ordered Cd₀.₅Zn₀.₅S in P3m1, No. 156, under uniaxial strain of +2% in the [0001] direction, other dimensions fixed by PBEsol -> computed minimum direct band gap 1.120 eV
SnHfO₄ in Cmmm, No. 65 by GW (G₀W₀@PBE) -> computed minimum direct band gap 3.682 eV
Sn2GeSiO8 in I-4, +1.5% biaxial strain in the (100) plane by PBEsol -> computed minimum direct band gap 1.438 eV
B-Ta₂O₅ in C2/c, No. 15 by LAK -> computed minimum direct band gap 4.004 eV; vs experimental value: Ta2O5 (Amm2): band gap = 4.0 eV (powder, diffuse reflectance)
ordered Ba₀.₇₅Ca₀.₂₅Br₂ in Pm3̄m, No. 221 by HSE06@PBE -> computed minimum direct band gap 4.928 eV
YSeH in P6̄m2, No. 187 by HSE06@PBE -> computed minimum direct band gap 2.841 eV
GeC7 in P-43m by LDA -> computed minimum direct band gap 2.462 eV
SnZnS₂ in P6̄m2, No. 187 by HSE06@PBE -> computed minimum direct band gap 1.245 eV
WMo3S8, sheet, +1.5% uniaxial strain along a shortest lattice vector by HSE06@PBE -> computed minimum direct band gap 2.142 eV
ordered MoS₀.₅Se₁.₅, two-dimensional (2D) nanosheet, under an in-plane biaxial strain of +1.5% by HSE06@PBE -> computed minimum direct band gap 2.006 eV
α-rhombohedral B, +2.4% shear deformation between [11̄00] and [0001] by PBE0@PBE -> computed minimum direct band gap 2.933 eV; vs experimental value: B (amorphous): smallest direct gap = 2.08 eV (298 K, onset of direct absorption, tentative assignment, 0.37 um film, optical absorption)
YScB₂N₄ in Cm, No. 8 by rSCAN -> computed minimum direct band gap 0.981 eV